CoO₄Re (Cmmm, orthorhombic) | r²SCAN | density of states within about 0.2 eV of the Fermi energy: 0.370 states/eV per atom
GeIrV (P4̄2m, tetragonal) | GAM | mean atomic volume: 16.9 Å^3/atom
Ba₇In₃O₂ (Cmmm, orthorhombic) | r²SCAN | density of states within about 0.4 eV of the Fermi energy: 0.586 states/eV per atom | isotropic shear modulus μ (Hill approximation): 18.41 GPa | aggregate Young's modulus Y (VRH): 46.50 GPa | Poisson's ratio (Hill): 0.263 | polycrystalline longitudinal sound velocity: 3.221 km/s | vt (polycrystal): 1.826 km/s
C₂GaNiV₄ (P6̄m2, hexagonal) | SevenNet-0 (machine-learned potential) | frequency of the lowest Γ-point optical mode (negative values denote imaginary frequencies): 65.24 cm-1
CuI₆Na (P1̄, triclinic) | r²SCAN | B0: 7 GPa
C₁₃H₁₆Ru (P1̄, triclinic), pressurized to 6 GPa | r2SCAN+D3(BJ) | cell parameter a: 7.126 angstrom | length of lattice vector b: 7.650 angstrom | c-axis length: 7.942 angstrom | D_calc: 2.246 g/cm^3 | average nearest-neighbour interatomic distance: 1.126 angstrom | shortest Ru–neighbor distance in the first coordination shell: 2.097 angstrom [experiment: C13H16Ru (P-1): a = 7.669, b = 8.274, c = 8.549 Å (single crystal, 100 K, single-crystal X-ray diffraction, on the paper's own axes)]
Pb2SnSiP4 (I-4) | rVV10+U | calculated VBM–CBM gap: 0.21 eV
C2H5PO2 (P1), at 4 GPa | rVV10 | mean atomic volume: 8.1 Å^3/atom
Ba₃Hf₂Se₇ (I4/mmm, tetragonal) | PET-OMat-S (machine-learned potential) | isotropic shear modulus μ (Hill approximation): 25.21 GPa | aggregate Young's modulus Y (VRH): 64.90 GPa | elastic constant C11: 101.6 GPa | elastic constant C12: 24.73 GPa | elastic constant C13: 29.20 GPa | elastic constant C33: 88.73 GPa
Ir₂PuSi₂ (P4/nmm, tetragonal), ε_[110] = +1.5%, uniaxial | GGA-PBEsol (remark: not the ground state) | total magnetic moment per atom: 1.00 Bohr magnetons per atom
TiPtSn (P63/mmc), on the lattice of TiPtAl | WC | density of states within about 0.2 eV of the Fermi energy: 0.708 states/eV per atom
BeZn5Se2Te4 (P3m1) | r²SCAN | harmonic mean of the directional hole effective masses: 0.319 m_e